Mg2SiO4 (Fd-3m): calculated and measured properties

### C12
| source | value | notes |
|---|---|---|
| measured | 112 GPa | single crystal, Brillouin scattering |
| measured | 114 GPa | ringwoodite (γ), single crystal, Brillouin scattering |
| MACE-MPA-0 (machine-learned potential) | 98.94 GPa | calculated |
| PBEsol | 113 GPa | calculated |
| PBE | 97.96 GPa | calculated |
| r²SCAN | 115 GPa | calculated |
| rigid-ion Morse (force field) | 124.1 GPa | calculated |

### C44
| source | value | notes |
|---|---|---|
| measured | 126 GPa | ringwoodite, single crystal, 298 K, adiabatic |
| measured | 131 GPa | ringwoodite (γ), single crystal, Brillouin scattering |
| MACE-MPA-0 (machine-learned potential) | 121.2 GPa | calculated |
| PBEsol | 127.7 GPa | calculated |
| rigid-ion Morse (force field) | 107.4 GPa | calculated |
| PBE | 121.1 GPa | calculated |
| r²SCAN | 140 GPa | calculated |

### Grüneisen parameter at 300 K
| source | value | notes |
|---|---|---|
| measured | 1.2 | spinel, thermodynamic, from measured Cp |
| measured | 1.25 | 295 K, from measured expansion |
| r²SCAN, quasi-harmonic to first order | 1.27 | calculated |

### Thermal expansion at 300 K
| source | value | notes |
|---|---|---|
| measured | 6.2 10⁻⁶/K | 295 K, experimental ambient value |
| measured | 10.2 10⁻⁶/K | 293 to 973 K, X-ray powder diffraction |
| r²SCAN | 6.8 10⁻⁶/K | calculated |
| r²SCAN, quasi-harmonic to first order | 6.6 10⁻⁶/K | calculated |

### C11
| source | value | notes |
|---|---|---|
| measured | 327 GPa | single crystal, Brillouin scattering |
| rigid-ion Morse (force field) | 298.3 GPa | calculated |
| MACE-MPA-0 (machine-learned potential) | 285.5 GPa | calculated |
| PBEsol | 327.4 GPa | calculated |
| r²SCAN | 344 GPa | calculated |
| PBE | 301.5 GPa | calculated |

### Formation energy
| source | value | notes |
|---|---|---|
| measured | -2133.2 kJ/mol, or -3.1585 eV/atom | formation enthalpy, γ (spinel), 298 K, assessed from calorimetry and phase equilibria |
| RPBE | -2.558 eV/atom | calculated |
| PBE+D3(BJ) | -2.886 eV/atom | calculated |
| MACE-MPA-0 (machine-learned potential) | -2.892 eV/atom | calculated |
| SCAN+rVV10 | -3.162 eV/atom | calculated |
| PBE+D3 | -2.847 eV/atom | calculated |
| HSE06 | -2.866 eV/atom | calculated |
| MACE-MPA-0+D3(BJ) (machine-learned potential) | -3.002 eV/atom | calculated |
| PBEsol | -2.88 eV/atom | calculated |
| r²SCAN | -3.024 eV/atom | calculated |
| HSEsol | -2.964 eV/atom | calculated |
| LDA | -3.249 eV/atom | calculated |
| r²SCAN+rVV10 | -3.081 eV/atom | calculated |
| SevenNet-0+D3(BJ) (machine-learned potential) | -2.897 eV/atom | calculated |
| PBE | -2.772 eV/atom | calculated |

### Longitudinal speed of sound
| source | value | notes |
|---|---|---|
| measured | 9.79 km/s | ringwoodite, anhydrous |
| PBEsol | 9.838 km/s | calculated |
| r²SCAN | 10.1 km/s | calculated |
| rigid-ion Morse (force field) | 9.54 km/s | calculated |
| MACE-MPA-0 (machine-learned potential) | 9.471 km/s | calculated |

### Debye temperature
| source | value | notes |
|---|---|---|
| measured | 1019 K | spinel, calorimetric, Debye fit to Cp, 350-700 K, differential scanning calorimetry |
| measured | 904 K | spinel, 298 K, from elastic constants, from room-temperature elastic moduli |
| rigid-ion Morse (force field) | 832 K | calculated |
| r²SCAN | 940 K | calculated |
| PBEsol | 905.5 K | calculated |
| MACE-MPA-0 (machine-learned potential) | 871.1 K | calculated |

### Lattice constant a
| source | value | notes |
|---|---|---|
| measured | 8.065 Å | γ, spinel type (ringwoodite), single crystal |
| measured | 8.075 Å | ringwoodite (spinel), synthetic |
| measured | 8.076 Å | γ (spinel), 300 K, X-ray diffraction |
| measured | 8.082 Å | spinel |
| HSE06 | 8.057 Å | calculated |
| PBE | 8.149 Å | calculated |
| PBEsol | 8.077 Å | calculated |
| r²SCAN | 8.052 Å | calculated |

### Density
| source | value | notes |
|---|---|---|
| measured | 3.56 g/cm³ | spinel, 298 K |
| measured | 3.559 g/cm³ | γ, ringwoodite, spinel, 298 K |
| measured | 3.55 g/cm³ | γ spinel, 298 K, magnesium end-member |
| measured | 3.563 g/cm³ | ringwoodite |
| PBE | 3.454 g/cm³ | calculated |
| r²SCAN0 | 3.63 g/cm³ | calculated |
| HSEsol | 3.63 g/cm³ | calculated |
| r²SCAN | 3.57 g/cm³ | calculated |
| r²SCAN+rVV10 | 3.59 g/cm³ | calculated |
| r²SCAN+U | 3.57 g/cm³ | calculated |
| PBEsol | 3.547 g/cm³ | calculated |
| HSE06 | 3.57 g/cm³ | calculated |